Simulation summary

MnO [P42/mmc] / GGA-PBEsol (remark: not the ground state) / density 5.468 g/cc / average nearest-neighbor distance 1.928 Å / lattice parameter a 2.936 Å / cell length c 4.999 Å / average Mn-site bond length (4 nearest neighbors) 1.928 Å [observed: MnO (Fm-3m): density = 5.39 g/cm³ (single crystal, 298 K)]
BeLiVO4 [I-4] / r²SCAN / density 2.823 g/cc / average nearest-neighbor distance 1.696 Å / lattice parameter a 4.492 Å / cell length c 7.630 Å / average Li-site bond length (4 nearest neighbors) 2.035 Å
In2GaAlAs4 [I-42m] / r²SCAN / density 5.094 g/cc / average nearest-neighbor distance 2.515 Å / lattice parameter a 5.875 Å / cell length c 11.83 Å / average As-site bond length (4 nearest neighbors) 2.551 Å
Re2GaC [P63/mmc] / r²SCAN / density 15.18 g/cc / average nearest-neighbor distance 2.280 Å / lattice parameter a 2.860 Å / cell length c 14.02 Å / average Re-site bond length (3 nearest neighbors) 2.137 Å
L12 Mg3In [Pm-3m] / r²SCAN / density 3.506 g/cc / average nearest-neighbor distance 3.156 Å / lattice parameter a 4.463 Å / average Mg-site bond length (12 nearest neighbors) 3.156 Å
Cu4SnSiS6 [Cm] / r²SCAN / density 4.389 g/cc / average nearest-neighbor distance 2.232 Å / lattice parameter a 6.468 Å / unit cell dimension b 11.18 Å / cell length c 6.209 Å / angle between the a and c axes of the conventional cell 90.44 degrees
Ru5Al [P-6m2] / r²SCAN / density 10.87 g/cc / average nearest-neighbor distance 2.621 Å / lattice parameter a 2.732 Å / cell length c 12.59 Å / average Al-site bond length (12 nearest neighbors) 2.671 Å
HfTeS4 [C2/m] / HSE06+D3 / density 5.033 g/cc / average nearest-neighbor distance 2.557 Å / lattice parameter a 13.58 Å / unit cell dimension b 3.680 Å / cell length c 6.500 Å / angle between the a and c axes of the conventional cell 118.1 degrees
TlPS3 [Immm] / HSE / density 4.086 g/cc / average nearest-neighbor distance 2.278 Å / lattice parameter a 7.102 Å / unit cell dimension b 8.347 Å / cell length c 9.093 Å / average Tl-site bond length (10 nearest neighbors) 3.561 Å [observed: a = 6.892, b = 7.932, c = 9.019 Å (diffraction, on the paper's own axes)]
SnCGe2 [P-4m2] / GGA-PBEsol / density 5.966 g/cc / average nearest-neighbor distance 2.216 Å / lattice parameter a 3.556 Å / cell length c 6.074 Å / average C-site bond length (4 nearest neighbors) 2.066 Å
InGaAl4N2As4 [Cm] / r²SCAN / density 4.423 g/cc / average nearest-neighbor distance 2.182 Å / lattice parameter a 19.66 Å / unit cell dimension b 3.805 Å / cell length c 6.602 Å / angle between the a and c axes of the conventional cell 109.5 degrees
AgSbO2 [Pnma] / GGA-PBEsol / density 6.586 g/cc / average nearest-neighbor distance 2.058 Å / lattice parameter a 6.385 Å / unit cell dimension b 3.313 Å / cell length c 12.47 Å / average distance from the O site to its first coordination shell 2.158 Å
Fe8Co2GaSn [I4/mmm] / r²SCAN / density 8.322 g/cc / average nearest-neighbor distance 2.510 Å / lattice parameter a 4.241 Å / cell length c 16.71 Å / average distance d_avg from Ga to the 14 nearest atoms 2.755 Å / average distance d_avg from Sn to the 14 nearest atoms 2.759 Å
In3Al2Sb5 [I-4m2] / r²SCAN / density 5.100 g/cc / average nearest-neighbor distance 2.759 Å / lattice parameter a 4.532 Å / cell length c 31.93 Å / average Sb-site bond length (4 nearest neighbors) 2.773 Å
Ti3Ir [Cmcm] / r²SCAN / density 8.954 g/cc / average nearest-neighbor distance 2.641 Å / lattice parameter a 6.359 Å / unit cell dimension b 8.893 Å / cell length c 4.405 Å / average Ir-site bond length (8 nearest neighbors) 2.713 Å
FeCoNi [I4mm] / GGA-PBEsol / density 8.987 g/cc / average nearest-neighbor distance 2.451 Å / lattice parameter a 2.455 Å / cell length c 10.63 Å / average Co-site bond length (12 nearest neighbors) 2.469 Å